First-principles data

When orthorhombic SiC in Pbca is calculated with HSE06, the volume per atom is 10.4 Å3/atom. In experiments on SiC (R3m), the volume is 10.33 Å³/atom (diffraction).

We ran PBEsol on tetragonal Ca2MgB2N4 in I-42d and found that its volume per atom is 13.2 Å3/atom.

When Ga3Si2As3 in R3m is calculated with r2SCAN, the volume per atom is 22.1 Å3/atom.

We ran r2SCAN on trigonal Li2Y2MgHfZr3N8 in P3m1 and found that its volume per atom is 11.8 Å3/atom.

When monoclinic Sr3CuO5 in P2/m is calculated with r2SCAN+U, the volume per atom is 14.3 Å3/atom.

When Sr3CaSc3In4GaO16 in Pm is calculated with r2SCAN, the volume per atom is 12.5 Å3/atom.

When hexagonal ordered Hf2In0.5Ga0.5C in P-6m2 is calculated with r2SCAN, the volume per atom is 16.9 Å3/atom.

We ran r2SCAN+rVV10 on HgW2Se4 in P-3m1 and found that its volume per atom is 21.7 Å3/atom.